Crystal, Space group, System, Theory, Mean atomic volume [A^3/atom], measured
Al3As2Sb, "P3m1, trigonal", -1% biaxial strain in the (0001) plane, r²SCAN, 24.6, -
CdIn2Se4, "P-42m, tetragonal", -, r²SCAN, 29.3, -
W2MoN3, P-6m2, -2% uniaxial strain along [1-100], MACE-MPA-0 (machine-learned potential), 9.8, -
ordered Ge0.75Si0.25O2, "Immm, orthorhombic", -, PBEsol, 9.3, -
α-B2Mo, -, -, PBEsol, 8.6, volume = 8.27 Å³/atom (diffraction)
YHg, R-3m, -, PBEsol, 26.8, YHg (Pm-3m): volume = 24.96 Å³/atom (diffraction)
PbSSeSn, "R3m, rhombohedral", -, PET-OMat-S (machine-learned potential), 27.5, -
Ge2PdPt5Si, "Amm2, orthorhombic", at 3 GPa, PBEsol, 14.6, -
N4NbTi2V, "C2/m, monoclinic", +0.8% biaxial strain in the (100) plane, PBEsol, 9.5, -
EuGe2Ni2, "I4/mmm, tetragonal", -1% uniaxial strain along [110], PBE, 17.1, -
AlGaNP, "R3m, rhombohedral", at 2.5 GPa, PBEsol, 14.8, -
BaSr2Cl6, P-6, -, r²SCAN, 26.7, -
Al3As2P, "P3m1, trigonal", +1% biaxial strain in the (11-20) plane, PBE, 22.9, -
SnHfO2S, P4/mmm, at 2 GPa, PBE, 17.3, -
ordered Sn0.25Si0.25Ge0.5, "Cm, monoclinic", -, GFN1-xTB (tight binding), 25.2, -
CuPt-ordered Ga0.5Al0.5As, "R3m, rhombohedral", -, CHGNet 0.3.0 (machine-learned potential), 23.6, -
GaInO6Y2, "R3, rhombohedral", at 16 GPa, PBEsol, 11.6, -
BiNa3, "Fm-3m, cubic", -, PET-OMat-S (machine-learned potential), 28.7, -
AlN7Y6, "C2/m, monoclinic", -, PBE, 14.0, -
6H-SZn, -, -3% biaxial strain in the (0001) plane, PET-OMat-S (machine-learned potential), 19.4, "unstrained SZn (10-layer polytype, P63mc): volume = 19.76 Å³/atom (diffraction)"
cubic O3SnSr, -, at 4 GPa, vdW-DF, 14.2, O3SnSr (Pnma) at ambient pressure: volume = 13.07 Å³/atom (diffraction)
GeLuNbO8Si, "I-4m2, tetragonal", at 4 GPa, PBE, 11.4, -
MgHfO3, P4mm, -, PBEsol+U, 13.5, -
ordered Sr0.25Ca0.75F2, "Pm-3m, cubic", +1% uniaxial strain along [111], MACE-MPA-0 (machine-learned potential), 14.9, -
ordered Sn0.5Si0.5O2, "Ima2, orthorhombic", -, PBEsol, 23.5, -
P2TaV, "C2, monoclinic", +0.5% biaxial strain in the (001) plane, r²SCAN, 14.7, -
HfPtTe4, "P2/m, monoclinic", -, PBE+D3(BJ), 27.1, -
S2Se2TaW, "P3m1, trigonal", -, PBE+D3(BJ), 19.3, -
K2NbO6Ta, "P4/mmm, tetragonal", -, WC, 12.7, -
MgSr, "Pm-3m, cubic", -, r²SCAN, 36.9, -
Hf4SnGeSi2O16, P-4m2, +1.6% uniaxial strain along [001], PBEsol, 11.5, -
Cd2I3Cl, R-3m, +1.6% biaxial strain in the (0001) plane, vdW-DF-cx, 34.2, -